DFT results

Compound & Space group & experiment & Method & Result \\
\hline
wurtzite zinc sulphide & P6₃mc & volume 19.81 Å³/atom (diffraction) & PW91 & mean atomic volume 20.2 Å³/atom \\
Ge₃Si₃N₈ & C2 & - & DFT (PBE) & calculated band gap Eg 2.74 eV \\